Simulation summary

Hf₈Fe₃Ni (P422, tetragonal) by PET-OMat-S (machine-learned potential) → E_form -0.22 eV per atom
PdGe (P2₁3, cubic), under 5 GPa pressure by HSE06 → frequency of the lowest Γ-point optical mode (negative values denote imaginary frequencies) 60.57 1/cm
NbMo3C2N2 (P-3m1) by LDA (remark: doubtful: it includes the strain energy of another functional's geometry) → E_form -0.72 eV per atom
CaMoO₄ (Cmcm, orthorhombic) by r²SCAN → V/N 14.7 Å³/atom; vs measured: CaMoO4 (I41/a): volume 12.98 Å³/atom (diffraction)
BaCuScSe₃ (P2₁/m, monoclinic) by PBEsol → E_form -1.51 eV per atom
Mg₅SeS₂Te₂ (Imm2, orthorhombic) by PET-MAD-S 1.6 (machine-learned potential) → compression modulus 45 GPa
ordered Zr₀.₂₅Ti₀.₇₅N (Pmmm, orthorhombic) by HISS → theoretical band gap E_g 0.00 eV
Li₆SbO₅I (F4̄3m, cubic), keeping the Li₆PO₅I lattice by r²SCAN+D3(BJ)-ATM → static dielectric constant ε_0 8.2